{"formula": "Br4 Li2 Mg1", "sg": "Cmmm", "xc": "r²SCAN+rVV10", "ΔE_f [eV per atom]": -1.73}
{"formula": "Na1 Nb1 S6", "sg": "Cc", "xc": "r²SCAN+rVV10", "ΔE_f [eV per atom]": -0.78}
{"formula": "scheelite-type silver pertechnetate", "xc": "DFT-r2SCAN", "ΔE_f [eV per atom]": -1.23}
{"formula": "rocksalt magnesium telluride", "experiment": "MgTe (P63mc): formation enthalpy -208 kJ/mol (powder, tabulated experimental enthalpy)", "xc": "DFT-r2SCAN", "ΔE_f [eV per atom]": -0.99}
{"formula": "F7 Hf1 Y1", "sg": "P2_1", "xc": "DFT-r2SCAN", "ΔE_f [eV per atom]": -4.25}
{"formula": "Cu1 S1 Sc2", "sg": "Cmcm", "xc": "DFT-r2SCAN", "ΔE_f [eV per atom]": -1.20}
{"formula": "Hf1 Mo1 Sb4", "sg": "Cm", "xc": "HSEsol", "ΔE_f [eV per atom]": -0.32}
{"formula": "Mo2 O6 Sc1", "sg": "P4_2/mnm", "xc": "DFT-r2SCAN", "ΔE_f [eV per atom]": -2.55}